DFT results

Experimentally, SiO2 (P3221) has a volume of 12.56 Å³/atom (diffraction).
Task: estimate the BLYP result for α-quartz silicon dioxide [P3221].
Answer: volume 13.9 Å³/atom

Q: What does DFT (PBEsol) give for HfZr2WI12 [R-3m]?
A: The volume is 44.1 Å³/atom.

In experiments on MoN (P63mc), the volume is 10.01 Å³/atom (diffraction).
Q: What does r2SCAN meta-GGA give for delta1-molybdenum mononitride?
A: The volume is 10.1 Å³/atom.

Task: estimate the GFN1-xTB (tight binding) result for MgTi4O8 [R-3m] (ε_biax = +1% in the (0001) plane).
Answer: volume 10.0 Å³/atom